Calculated properties

C14H12O8S4 (P-1), at 3 GPa by HSE06+D3(BJ) → computed band gap 1.47 eV
C22F14 (C2/m), at 8 GPa by DFT (LDA) → volume 9.3 Å³/atom; vs measured: C22F14 (C2/m) at ambient pressure: volume 12.50 Å³/atom (diffraction)
In5Zn (Pmma) by LDA (VWN) → computed band gap 0.00 eV
CaMg₃Ge₈O₂₀ (Pm) by hybrid DFT (HSE06) → onset of strong absorption (10 per μm) 6.125 eV, reflectance at 589 nm 8.520 %, refractive index at 589 nm 1.825, extinction coefficient at 589 nm 0.000, refractive index at 193 nm 2.147, extinction coefficient at 193 nm 0.217
MnNi₂ (C2/m), +2.25% axial strain along [010] at fixed cross-section by DFT (r2SCAN) → mean distance to the nearest neighbour 2.508 Å, shortest distance from Mn to its first shell of neighbours 2.541 Å, longest distance from Mn to its first shell of neighbours 2.583 Å
chalcopyrite CuAlTe₂ by PBEsol+D3 → mean electron mass 0.10 m_e
La6SnPb2 (Amm2) by DFT (PBEsol) → density of states within about 0.2 eV of the Fermi level 1.025 states/eV per atom
ZrAs₂O₆F₂ (P3̄m1), ε_[0001] = -1.2%, uniaxial by SevenNet-0+D3(BJ) (machine-learned potential) → volume 15.5 Å³/atom
FrK₂AgAu₂Sb₂ (C2/m) by DFT (PBEsol) (remark: without LO-TO splitting) → top optical phonon 197 cm-1
TaNb₂MoCo₈ (P3m1) by AM05 → density of states within about 0.4 eV of the Fermi level 1.558 states/eV per atom, spin polarisation near the Fermi level -12.13 %, largest spin moment on one atom 1.121 μB
W2B (I4/mcm), -2.25% uniaxial strain along [001], other dimensions held by MS-PBEl → density of states within about 0.2 eV of the Fermi level 0.571 states/eV per atom
Zr₂NiGa₃ (R3̄m) by PET-OMat-S (machine-learned potential) → shear modulus (Hill average) 74.25 GPa, Young's modulus (Hill average) 185.0 GPa, elastic constant C11 211.4 GPa, elastic constant C12 68.29 GPa, elastic constant C13 73.84 GPa, elastic constant C33 238.8 GPa